Simulation summary

Within PBE0@PBE, the (010) surface plane of rubidium sulphide (space group Pnma) (10.1 Å slab) is found to have a calculated minimum direct energy gap of 3.137 eV.
Within HSE03, the (010) surface plane of In3AlGaN2As3 (space group Cm) (7.8 Å slab) is found to have a calculated minimum direct energy gap of 1.204 eV.
A sheet of InGaSSe (space group R3m) (1 layer) was studied in PBE0@PBE, where its calculated minimum direct energy gap equals 3.480 eV.
The (100) surface plane of scandium orthophosphate (space group I-4) (5.7 Å slab) was studied in PBE0, where its calculated minimum direct energy gap equals 7.338 eV.
A free-standing 2D crystal of epsilon-molybdic oxide (2L) was studied in rVV10, where its calculated minimum direct energy gap equals 2.638 eV. When MoO3 (orthorhombic alpha-MoO3, Pnma) is measured, the smallest direct gap is 3.2 eV (nanostructure, diffuse reflectance spectroscopy).
The (11-20) surface of KBiS2 (space group R-3m) (6.1 Å film) was studied in HSE06@PBE, where its calculated minimum direct energy gap equals 1.356 eV. When bulk KBiS2 (alloy, Fm-3m) is measured, the band gap is 1.23 eV (diffuse reflectance).
The (11-20) surface plane of sodium yttrium oxide (space group R-3m) (5.1 Å slab) was studied in GGA-PBE, where its calculated minimum direct energy gap equals 1.884 eV.
The (0001) surface plane of GaAlO3 (space group R-3) (8.9 Å slab) was studied in PBE0@PBE, where its calculated minimum direct energy gap equals 6.019 eV. Measurements on GaAlO3 (alloy, R-3c) find a band gap of 6.45 eV (film, XPS energy-loss onset).
Within r²SCAN, MgZnSe2 (space group R3m) is found to have a calculated minimum direct energy gap of 2.232 eV.
Within HSE06@PBE, the (010) surface plane of In2GaAlP4 (space group Cm) (6.0 Å slab) is found to have a calculated minimum direct energy gap of 1.782 eV.
The (010) surface plane of LISe (space group Pna2_1) (12.8 Å slab) was studied in PBE0@PBE, where its calculated minimum direct energy gap equals 3.342 eV. Experimentally, bulk LiInSe2 (Pna21) has a band gap of 2.83 eV (298 K).
Within LDA, the (10-10) surface plane of In3Al3P3Sb2As (space group P31m) (18.9 Å slab) is found to have a calculated minimum direct energy gap of 0.511 eV.
Within HSE06@PBE, the (110) surface of SiSn (space group F-43m) (8.5 Å film, hydrogen-capped) is found to have a calculated minimum direct energy gap of 1.762 eV.
Within GGA-PBE, CaTlScN2 (space group R3m) is found to have a calculated minimum direct energy gap of 2.014 eV.
Within PBE0@PBE, the (010) surface of Ge5Si (space group Imm2) (18.2 Å film, hydrogen-capped) is found to have a calculated minimum direct energy gap of 2.026 eV.
A sheet of rhombohedral Sb2Se3 (space group R-3m) (1 layer) was studied in HSE, where its calculated minimum direct energy gap equals 1.231 eV. In experiments on bulk Sb2Se3 (Pnma), the smallest direct gap is 1.22 eV.